When a neutral Va<sub>Lu</sub> center in LuTe<sub>2</sub> (P4/nmm) (Te-rich limit, 24-atom supercell) is calculated with PET-OMat-S (machine-learned potential), the formation enthalpy is 0.03 eV.
We ran PBE+D3(BJ) on a sheet of MoSTe (R3m) (1L nanosheet) (remark: doubtful) and found that its ionisation energy is 5.89 eV.
We ran MS2 on the (0001) facet of Cu<sub>3</sub>Sn (P6<sub>3</sub>/mmc) (4.2 Å thin film) (remark: doubtful: it includes the strain energy of another functional's geometry) and found that its surface energy is 1.23 J/m^2.
We ran BLYP on the (11-20) surface of In2Ga2AlSb5 (R3m) (9.0 Å film) (remark: doubtful: it includes the strain energy of another functional's geometry) and found that its surface energy is 0.26 J/m^2.
We ran PBE+rVV10L on a sheet of 2H-tungsten ditelluride (3 layers thick) and found that its electron affinity χ is 3.75 eV.
When a sheet of WSeS (C2/m) (3 layers) is calculated with PBE+D3(BJ), the calculated minimum direct energy gap is 1.418 eV. Measurements on WSeS (alloy, P63/mmc) find an optical gap of 1.77 eV (1 layer, micro-photoluminescence peak).
When a Sb<sub>S</sub> center in ordered MgSe<sub>0.75</sub>S<sub>0.25</sub> (Pm-3m) (1/4 substitution) is calculated with DFT-PBEsol, the calculated width of the largest electronic gap close to E<sub>F</sub> is 1.053 eV and the calculated highest occupied to lowest unoccupied eigenvalue gap is 0.000 eV.
We ran MACE-MPA-0 (machine-learned potential) on Zn substituting for Co (site 3 of 3) in Fe9Co7 (Pm-3m) (1 in 14) and found that its substitution energy is 0.70 eV.
When an As<sub>Se</sub> center in S<sub>5</sub>Se<sub>2</sub>Sn<sub>4</sub>Te (Cm) (1/4 substitution) is calculated with SevenNet-l3i5 (machine-learned potential), the substitution energy is 0.99 eV.
We ran DFT-PBE on the (001) surface of Pd2SiGe (P21) (21.4 Å film) and found that its average DOS within approximately ±0.2 eV of the Fermi level is 0.357 states/eV per atom.
When the (0 1 0) facet of nisbite (nickel diantimonide) (6.3 Å thin film) is calculated with DFT-PBEsol, the work function φ is 4.45 eV.
When a neutral Va<sub>Pb</sub> center (next to 6 S) in Pb<sub>2</sub>S<sub>2</sub>SeSn (P3m1) (24-atom simulation cell, +1% equibiaxial strain parallel to (0001)) is calculated with RPBE, the calculated width of the largest electronic gap close to E<sub>F</sub> is 0.385 eV and the calculated highest occupied to lowest unoccupied eigenvalue gap is 0.385 eV.
When a Bi<sub>Nb</sub> center in MoNbS<sub>4</sub> (Pmma) (1/4 substitution) is calculated with PET-OMat-S (machine-learned potential) (remark: doubtful: it includes the strain energy of another functional's geometry), the substitution energy is 5.73 eV.
We ran RPBE on the (0 1 0) facet of Pb<sub>6</sub>S<sub>5</sub>Se (C2/m) (6.3 Å thin film) (remark: doubtful: it includes the strain energy of another functional's geometry) and found that its surface energy is 0.41 J/m^2.
When a Mg<sub>In</sub> center in a sheet of GaInSSe (1/9 substitution) is calculated with HSE06@PBE, the calculated width of the largest electronic gap close to E<sub>F</sub> is 1.052 eV, the calculated highest occupied to lowest unoccupied eigenvalue gap is 1.034 eV and the largest local spin magnetic moment μ<sub>spin</sub> is 0.149 μB.
We ran DFT-PBEsol on the (1 0 0) facet of GaO<sub>3</sub>Sc (C2/m) (6.3 Å thin film) (remark: doubtful: it includes the strain energy of another functional's geometry) and found that its surface energy is 0.60 J/m^2.
When ordered Sb<sub>2</sub>S<sub>1.5</sub>Te<sub>1.5</sub> (C2/m) is calculated with DFT-PBE, the lowest zone-centre optic mode frequency (negative when imaginary) is -26.18 cm^-1.
When AgAlSSe (Cc) is calculated with DFT-PBE, the effective mass of electrons is 0.17 mₑ.
When a neutral Va<sub>N</sub> center in Ca<sub>2</sub>NBr (calcium nitride bromide) (R-3m) (biaxially strained by +2.25% in the (0001) plane (ordered-cell indices), supercell of 28 atoms, chemical potentials of the pure elements) is calculated with DFT-PBEsol, the formation enthalpy is 3.56 eV.
When Cu<sub>2</sub>LiS<sub>4</sub>V (P-42m) is calculated with BLYP, the hole effective mass (harmonic mean over directions) is 0.926 mₑ.
We ran PET-OMat-S (machine-learned potential) on a Se<sub>P</sub> center in Al<sub>2</sub>Ga<sub>2</sub>N<sub>3</sub>P (P3m1) (1/4 substitution) and found that its substitution energy is 0.07 eV.
We ran GW (G₀W₀@PBE) on Na<sub>2</sub>Te (sodium telluride) (I4/mmm) and found that its calculated band gap E<sub>g</sub> is 3.26 eV.
We ran DFT (LDA) on the (10-10) facet of wurtzite aluminum arsenide (6.9 Å thin film) and found that its electron affinity χ is 3.91 eV. In experiments on AlAs (zincblende, F-43m), the electron affinity is 3.5 eV (298 K).
We ran r²SCAN+rVV10 on the (1 0 0) facet of Ge<sub>2</sub>IrPt (Pmn2<sub>1</sub>) (7.4 Å thin film) and found that its average DOS within approximately ±0.2 eV of the Fermi level is 0.515 states/eV per atom.
We ran PBE0@PBE on the (0 0 1) facet of Al<sub>2</sub>O<sub>7</sub>Si<sub>2</sub> (C2/c) (4.4 Å thin film) and found that its electron affinity χ is 1.65 eV.
When NiAs-type AuSn is calculated with SCAN, the average DOS within approximately ±0.4 eV of the Fermi level is 0.314 states/eV per atom.
We ran PBEsol+U on the (1 0 0) facet of CsCrCl<sub>3</sub> (cesium chromium trichloride) (C2/m) (6.2 Å thin film) (remark: not the ground state) and found that its total magnetic moment per atom is 0.80 Bohr magnetons per atom.
We ran PET-MAD-S 1.6 (machine-learned potential) on Hf<sub>5</sub>Zr (P-6m2) and found that its lowest zone-centre optic mode frequency (negative when imaginary) is 37.80 cm^-1.
When the (0 1 0) facet of IrMoO<sub>5</sub> (Amm2) (3.9 Å thin film) is calculated with DFT-r2SCAN, the work function φ is 5.78 eV.
We ran DFT-PBEsol on a neutral Va<sub>C</sub> center (site 2 of 5) in ordered Sn<sub>0.2</sub>Si<sub>0.8</sub>C (P3m1) (30-atom simulation cell) (remark: doubtful) and found that its calculated width of the largest electronic gap close to E<sub>F</sub> is 1.229 eV.
When an I<sub>Te</sub> center (site 4 of 4) in Ge<sub>4</sub>SeSnTe<sub>4</sub> (Cm) (1/12 substitution) is calculated with BLYP (remark: doubtful: it includes the strain energy of another functional's geometry), the substitution energy is 0.80 eV.
We ran PBE+D3(BJ) on BiSbTe<sub>3</sub> (P2/m) and found that its V/N is 32.7 A^3/atom.